Calculated properties

Q: What does PBE+D3 give for β-InSe in P63/mmc?
A: The shear modulus (Hill average) is 13.93 GPa, the Young's modulus (Hill average) is 35.72 GPa, the elastic constant C11 is 61.33 GPa, the elastic constant C12 is 20.70 GPa and the elastic constant C13 is 12.84 GPa.

Q: What does DFT-LDA give for dirubidium manganese tetrafluoride (Rb2MnF4) in I4/mmm (+1.5% biaxial (001) strain at constant perpendicular cell length)?
A: The theoretical band gap is 1.9 eV.

Q: What does GGA-PBEsol give for CuCoAl2 in P4/mmm?
A: The volume is 12 Å³/atom.

Experimentally, WSe2 (2H, P63/mmc) has a C33 of 52.1 GPa (few layers, 300 K, Raman spectroscopy with linear chain analysis) and a C44 of 18.6 GPa (few layers, 300 K, Raman spectroscopy with linear chain analysis).
Q: What does optB88-vdW give for tungsten(IV) selenide (WSe2) in P63/mmc (same cell size and shape as WS2)?
A: The elastic constant C13 is 51.13 GPa, the elastic constant C33 is 161.9 GPa, the elastic constant C44 is 41.76 GPa and the Poisson's ratio (Hill average) is 0.251.